First-principles data

Compound & Space group & System & Method & Result & expt. \\
\hline
α-Y2Si2O7 & - & - & r2SCAN meta-GGA & calculated least direct gap 5.60 eV & - \\
triclinic CsC4O3N2H4I & P-1, No. 2 & - & r2SCAN meta-GGA & isochoric specific heat at 298 K 0.467 J/(g K) & - \\
rock-salt YBi & Fm-3m & - & PBEsol + spin-orbit coupling & phonon-limited resistivity at 300 K 24 μΩ cm & resistivity 20 μΩ cm (single crystal, 300 K, four-probe) \\
Ga2SeS2 & Cc & at 600 K & r2SCAN meta-GGA & median free path (heat carriers) 45 nm; median speed (heat carriers) 2.2 km/s; median lifetime (heat carriers) 18 ps & - \\
trigonal CaBr2·6H2O & P321, No. 150 & - & r2SCAN+rVV10 and r2SCAN & elastic constant (C11) 46.2 GPa; elastic constant (C12) 28.1 GPa; elastic constant (C13) 13.0 GPa; elastic constant (C33) 38.5 GPa; elastic constant (C44) 12.3 GPa; elastic constant (C14) 0.5 GPa & - \\
monoclinic CaH2P2O7 & C2/c, No. 15 & mobile electrons & HSE06 + spin-orbit coupling & Seebeck coefficient at 300 K (doping 1e+18 per cm³) -410 μV/K; Seebeck coefficient at 300 K (doping 1e+19 per cm³) -219 μV/K; Seebeck coefficient at 300 K (doping 1e+20 per cm³) -71 μV/K & - \\
monoclinic NbO2F & Cc, No. 9 & - & HSE06 hybrid DFT & electronic permittivity 3.93; refractive index 1.98; birefringence 0.315; reflectance below the gap 0.109; electronic polarisability 6.99 Å³ per formula unit & - \\
CoAsS & P213 & electrons & HSE06 + spin-orbit coupling & Seebeck coefficient at 300 K (doping 1e+18 per cm³) -675 μV/K; Seebeck coefficient at 300 K (doping 1e+19 per cm³) -477 μV/K; Seebeck coefficient at 300 K (doping 1e+20 per cm³) -280 μV/K; Seebeck coefficient at 300 K (doping 1e+21 per cm³) -106 μV/K & - \\
trigonal Ba3CoSb2O9 & P-3m1, No. 164 & - & r2SCAN+U and PBEsol+U & strongest infrared line 619 cm-1; strongest infrared line's intensity 2607 km/mol; total infrared intensity 11700 km/mol; highest polar longitudinal frequency 711 cm-1 & - \\
VSiO3 & C2/c & - & r2SCAN+U and HSE06 & electronic permittivity 3.39; ionic permittivity 3.05; refractive index 1.84; birefringence 0.093; reflectance below the gap 0.088; electronic polarisability 5.57 Å³ per formula unit & - \\
trigonal CaIr2P2 & P3_221, No. 154 & p-type conduction & HSE06 + spin-orbit coupling & Seebeck coefficient at 900 K (doping 1e+18 per cm³) -55 μV/K; Seebeck coefficient at 900 K (doping 1e+19 per cm³) 81 μV/K; Seebeck coefficient at 900 K (doping 1e+20 per cm³) 326 μV/K; Seebeck coefficient at 900 K (doping 1e+21 per cm³) 161 μV/K & - \\
monoclinic MnTi(PO4)2 & P2_1/m, No. 11 & T = 600 K & r2SCAN+U & lattice thermal conductivity within one 100 nm grain (a) 2.4 W/(m K); lattice thermal conductivity within one 100 nm grain (b) 2.5 W/(m K); lattice thermal conductivity within one 100 nm grain (c) 2.4 W/(m K) & - \\